Formula  Symmetry  System  experimental value  Method  Remark  Result
Rh₂Ti(1 0 0) slab  Cmmm  film thickness 7.6 Å  -  DFT-PBEsol  -  work function φ 4.59 eV
TaZr₃Se₈  R3̄m  -  -  HSE06+D3(BJ)  -  average DOS within approximately ±0.4 eV of the Fermi level 0.265 states/eV per atom
beta-InSe  P6₃/mmc  Co_In, 1/16 substitution  undoped InSe (P63/mmc): band gap 1.28 eV  DD-RSH-CAM  -  calculated largest energy gap near the Fermi level 0.745 eV; calculated energy separation between the highest filled and lowest empty states 0.369 eV; total spin moment per cell 2 μ_B; maximum site-projected spin moment 2.724 μ_B
Sc₂YN₃  P2₁/m  -  -  MACE-MPA-0 (machine-learned potential)  -  V/N 12.7 A^3/atom
Sn₃InSe₄(1 1 0) slab  P4/mmm  film thickness 8.9 Å  -  DFT (LDA)  -  work function φ 4.49 eV
Sc₅Se₄S  Immm  -  -  PET-MAD-S 1.6 (machine-learned potential)  without LO-TO splitting  ω_max(Γ) 325 cm^-1
Ca4Ag2InGa  R-3m  -  -  DFT-PBEsol  -  average DOS within approximately ±0.4 eV of the Fermi level 0.632 states/eV per atom
Sn₂Al₃ZnCa₃  P31m  -  -  r2SCAN+D3(BJ)-ATM  -  average DOS within approximately ±0.4 eV of the Fermi level 0.318 states/eV per atom
NbTi₂Hf₃O₁₀  Cm  Va_Hf (q = 0) (site 1 of 3), calculated in a cell of 48 atoms  -  DFT (r2SCAN)  -  average nearest-neighbor outward relaxation at the defect site 0.241 angstrom; max. displacement of host atoms 0.409 angstrom
Rb2TeAt6  I4/m  (101) surface, 20.2 Å film  -  DFT (r2SCAN)  -  ionization potential (IP) 5.69 eV
CaCdPH  P63mc  (11-20) surface, 6.3 Å film  -  DFT-PBEsol  -  ionization potential (IP) 4.47 eV
Na₃TeF  Pm3̄m  I_Te, 1/8 substitution  -  MACE-MPA-0 (machine-learned potential)  -  ΔE_sub 0.19 eV
Cu3Pd5Sn3  Cm  -  -  hybrid DFT (HSE06)  -  average DOS within approximately ±0.4 eV of the Fermi level 0.277 states/eV per atom
LaScCu4  Cmmm  Co substituting for Cu, 1 in 16  -  optB88-vdW  -  average DOS within approximately ±0.4 eV of the Fermi level 0.696 states/eV per atom
V₂ScB₆(101̄0) slab  P6/mmm  film thickness 9.1 Å  -  DFT-PBEsol  -  calculated bandgap 0.00 eV
La₂Sr  P3̄m1  -  -  OFR2  doubtful: it includes the strain energy of another functional's geometry  E_f 0.10 eV per atom
MoV₃(1 1 0) slab  Fm3̄m  film thickness 4.2 Å  -  DFT (r2SCAN)  -  mean nearest-neighbour distance 2.417 angstrom; slab thickness d between the centres of the outermost atoms 2.018 angstrom; minimum atomic pair distance r_min 2.402 angstrom
Sr2GaSiN  P21/m  -  -  hybrid DFT (HSE06)  -  calculated bandgap 0.62 eV
CoRh₈  I4/mmm  -  -  PBEsol+DMFT  not the ground state  max. long-lived d moment (PM state) 0.710 μ_B; largest instantaneous d-electron local moment 1.686 μ_B; quasiparticle mass renormalization 1.371
HfMn4Ga  F-43m  -  -  PBEsol+DMFT  doubtful: the result may owe much to the strain of another method's geometry  max. long-lived d moment (PM state) 0.905 μ_B; largest instantaneous d-electron local moment 2.217 μ_B
Al₉Y₂Sr  R3̄m  -  -  HSEsol  -  average DOS within approximately ±0.4 eV of the Fermi level 0.365 states/eV per atom
InAg₈Au₂  C2/m  -  -  DFT-PBEsol  -  V/N 17.1 A^3/atom
MgBi2O4  C2/m  -  -  r2SCAN+D4  -  V/N 14.8 A^3/atom
Pd₂Ba₂Se₃S  Pm  -  -  DFT (r2SCAN)  -  E_f -1.38 eV per atom
NiPt₂Fe₃(1 1 0) slab  P4/mmm  film thickness 5.6 Å  -  DFT-PBEsol  -  mean nearest-neighbour distance 2.517 angstrom; slab thickness d between the centres of the outermost atoms 3.811 angstrom; minimum atomic pair distance r_min 2.378 angstrom
AsS₂  C2  two-dimensional (2D) nanosheet, thickness 1 layer  -  HISS  -  conduction band minimum below the vacuum level 3.04 eV
Cd5Se2Te3  Imm2  (100) surface, 6.7 Å film  -  DFT (r2SCAN)  -  calculated min. direct gap 1.872 eV
AgGa2Al3  C2/m  -  -  DFT (r2SCAN)  -  calculated bandgap 0.00 eV
TiPt2SSe5  P3m1  -  -  DFT (r2SCAN)  -  average DOS within approximately ±0.4 eV of the Fermi level 0.186 states/eV per atom
Cd₄MgS₃Se₂  P1  -  -  hybrid DFT (HSE06)  -  calculated largest energy gap near the Fermi level 2.183 eV; calculated energy separation between the highest filled and lowest empty states 2.183 eV
Al₃Co₂Ti  P4/mmm  -  -  hybrid DFT (HSE06)  -  calculated bandgap 0.00 eV
RhCaN  P4₂/mmc  Mn_Rh, 1/8 substitution  -  hybrid DFT (HSE06)  doubtful: it includes the strain energy of another functional's geometry  ΔE_sub -0.39 eV